First-principles data

RbC (space group Immm) was studied in mBJ, where its computed minimum direct band gap equals 5.544 eV.

Within GAM, CdHg2ZnTeS3 (space group Amm2) (remark: doubtful: the gap is so narrow that the bands may be crossed or inverted) is found to have a computed minimum direct band gap of 0.142 eV.

Within DD-r²SCANH, ordered KBr0.5Cl0.5 (space group Cmmm) is found to have a computed minimum direct band gap of 8.236 eV.

CaHfN2 (space group I41/amd) was studied in LDA (remark: doubtful: the gap is so narrow that the bands may be crossed or inverted), where its computed minimum direct band gap equals 0.040 eV.

NbO6ScSr2 (space group Fm-3m) (on the lattice of Ba2ScNbO6) was studied in HSE06, where its computed minimum direct band gap equals 4.226 eV.

CdHgTe3Zn (space group Cm) was studied in HSE06, where its computed minimum direct band gap equals 1.088 eV.

Within vdW-DF3-opt2, BiInO8Ta2 (space group P-1) (+1.6% biaxial strain in the (001) plane, other dimensions held) is found to have a computed minimum direct band gap of 3.133 eV.

Within PBEsol, ClIRb (space group Cm) is found to have a computed minimum direct band gap of 1.907 eV.

Within HSE06, PbSe2Zn (space group Pmn2_1) is found to have a computed minimum direct band gap of 2.268 eV and a directionally averaged hole effective mass (harmonic mean) of 0.669 m_0.

ordered HfS1.5Te0.5 (space group Pm) was studied in HSE06+D3(BJ), where its computed minimum direct band gap equals 0.610 eV.

Within HISS, O2Si (space group P2_1/c) (-2.4% biaxial strain in the (001) plane, other dimensions held) is found to have a computed minimum direct band gap of 8.716 eV. In the lab, unstrained O2Si (P42/mnm) shows an optical gap of 8.75 eV (single crystal, 290 K, optical absorption threshold).

Within HSE06, CsKS (space group P6_3/mmc) is found to have a computed minimum direct band gap of 2.681 eV.

Within HSE06, KInSe2 (space group I-4m2) is found to have a computed minimum direct band gap of 2.038 eV. In experiments on KInSe2 (C2/c), the band gap is 2.71 eV (film, UV/visible spectroscopy).

Within HSE06, CGaOY (space group P6_3mc) is found to have a computed minimum direct band gap of 3.523 eV, a directionally averaged hole effective mass (harmonic mean) of 0.459 m_0, a VRH shear modulus G of 101.0 GPa, a Young's modulus E in the Hill approximation of 250.2 GPa, a C11 of 308.4 GPa and a C12 of 81.98 GPa.

Cl2HfI4Rb2 (space group C2/m) (+1% uniaxial strain along [100]) was studied in r²SCAN, where its computed minimum direct band gap equals 2.732 eV.

Within HSE06, scheelite-type O4SrW is found to have a computed minimum direct band gap of 6.073 eV.